DFT results

Crystal & Space group & Case & Method & Remark & Result & observed \\
\hline
cubic perovskite AlLaO$_{3}$ & - & -2.4% biaxial strain in the (111) plane & MACE-MPA-0 (machine-learned potential) & - & volume 11 Å³/atom & unstrained AlLaO3 (Pm-3m): volume 11.11 Å³/atom (diffraction) \\
AlGa$_{2}$N$_{3}$ & No. 164 & at 8 GPa & DFT (r2SCAN) & - & volume 9 Å³/atom & - \\
BaSnS2 & P21/c & +1% uniaxial strain along [010] & DFT (r2SCAN) & without LO-TO splitting & top optical phonon 289 cm-1 & - \\
Hg$_{7}$S$_{5}$Se$_{2}$ & No. 160 & - & PET-OMat-S+D3(BJ) (machine-learned potential) & - & energy of formation -0.2 eV/atom & - \\
MoO$_{5}$V & - & 2D form, -1% uniaxial strain in its plane, at right angles to a shortest lattice vector & SevenNet-l3i5 (machine-learned potential) & - & energy relative to the unstrained cell -0.155 meV/atom; uniaxial stress, positive in tension 0.084 N/m & - \\
Cd$_{5}$Sn & No. 155 & +2% biaxial strain in the (0001) plane, other dimensions held & DFT (PBEsol) & - & density of states within about 0.2 eV of the Fermi level 0.414 states/eV per atom & - \\
Mg$_{2}$Pb & No. 225 & -1% uniaxial strain along [110] & DFT (PBEsol) & without LO-TO splitting & top optical phonon 207 cm-1 & - \\
ordered AlP$_{0.5}$As$_{0.25}$Sb$_{0.25}$ & No. 25 & -2% biaxial strain in the (010) plane & GFN1-xTB (tight binding) & - & energy relative to the unstrained cell 7.231 meV/atom; mean in-plane stress, positive in tension -2.602 GPa & - \\